First-principles data

We ran PET-OMat-S (machine-learned potential) on CrMoC2Te2 (P2/m) and found that its bulk modulus B is 126 GPa. We ran HSE06 hybrid DFT on ordered Al0.75Ga0.25As (P-43m) (+1.5% biaxial strain in the (111) plane) and found that its calculated electronic band gap is 1.63 eV. As measured, unstrained Al0.75Ga0.25As (alloy, F-43m) has a band gap of 2.0 eV (300 K, indirect, Schottky barrier photoresponse). We ran SevenNet-l3i5 (machine-learned potential) on NiAs-type chromium monotelluride (P63/mmc) and found that its average volume per atom is 23.3 Å³ per atom. Experiment gives it a volume of 21.31 Å³/atom (diffraction). We ran optB88-vdW on BiZr3N (Cmcm) and found that its mean density of states in a window of roughly ±0.2 eV centred on E_F is 0.648 states/eV per atom. We ran PBEsol+D3 on CuSbBr4 (P2/m) and found that its average electron effective mass is 0.34 m₀. When NbTaCN (Pmm2) is calculated with PW91, the calculated electronic band gap is 0.00 eV. We ran GGA-PBE on NiFe2Sm (R-3m) and found that its cell parameter a is 5.041 Å and its length of lattice vector c is 25.38 Å. When LiNbO3 (C2/m) (+1.6% uniaxial strain along [010], other dimensions held) is calculated with PET-OMat-S (machine-learned potential), the strain energy per atom is 1.788 meV atom⁻¹ and the uniaxial normal stress (compression negative) is 2.777 GPa. We ran DFT-LDA on a sheet of Sn2Ge2SeTe3 (-0.8% biaxial strain in its plane) (remark: doubtful: the gap is so narrow that the bands may be inverted) and found that its average electron effective mass is 0.13 m₀. When a sheet of ReWTe4 is calculated with r2SCAN meta-GGA, the average nearest-neighbor distance is 2.695 Å, the thickness d from the bottommost to the topmost atom is 3.997 Å, the cell parameter a is 3.411 Å, the b-axis length is 6.312 Å and the average nearest-neighbor distance at the 3-coordinate Te site is 2.741 Å. When a sheet of gallium telluride (+2% biaxial strain in its plane) is calculated with GGA-PBE, the calculated smallest valence-to-conduction band gap at the same k-point is 1.430 eV. We ran MACE-MPA-0 (machine-learned potential) on BaAgAs (P63/mmc) and found that its Hill shear modulus is 27.79 GPa, its VRH-averaged elastic modulus E is 68.19 GPa, its elastic stiffness coefficient c11 is 96.02 GPa, its elastic stiffness coefficient c12 is 29.37 GPa, its elastic stiffness coefficient c13 is 19.88 GPa and its elastic stiffness coefficient c33 is 58.26 GPa. We ran GFN1-xTB (tight binding) on ordered Sn0.25Si0.75 (Pmma) and found that its average volume per atom is 24.3 Å³ per atom. We ran r2SCAN meta-GGA on ordered Ba0.75Sr0.25Te (Pm-3m) and found that its lowest optical phonon frequency at Γ (imaginary shown as negative) is 44.49 cm⁻¹. We ran TPSS on Sn2Cu3Ag2Pd (Pm) (-1.6% uniaxial strain along [100]) and found that its mean density of states in a window of roughly ±0.2 eV centred on E_F is 0.319 states/eV per atom. When Zn5CdO6 (P3m1) is calculated with GGA-PBEsol, the average volume per atom is 12.4 Å³ per atom. We ran GGA-PBE on SnGe2S3 (Cm) (remark: doubtful: it relaxed to a cell whose proportions differ from the given one's by over 8%) and found that its calculated electronic band gap is 0.32 eV. We ran GGA-PBEsol on Ba2HfTiO6 (Fm-3m) (remark: doubtful: the cells may differ in a second way, such as a distortion that only some of them made, so their differences needn't come from the stated change) and found that its energy relative to the Pmm2 ordering is -0.856 meV atom⁻¹. When Ag3Ni (Pm-3m) is calculated with GGA-PBE, the enthalpy of formation is 0.18 eV/atom. We ran GGA-PBEsol on Ge2CO6 (C222) (on the lattice of Si2CO6) (remark: doubtful) and found that its harmonic mean of the directional hole effective masses is 2.829 m₀. When ordered W0.5Mo0.5O3 (P21/m) is calculated with rev-vdW-DF2, the average volume per atom is 12.7 Å³ per atom. We ran DFT-LDA on NiRuGe2 (P21) (at 8 GPa) and found that its DOS(E_F) is 0.149 states/eV per atom. When ordered Sc0.75In0.25N (Pm-3m) (-2.4% biaxial strain in the (001) plane) is calculated with WC, the calculated electronic band gap is 0.20 eV. When AgCuNi2O4 (P63/mmc) is calculated with PBE+U, the cell parameter a is 3.005 Å and the length of lattice vector c is 23.59 Å.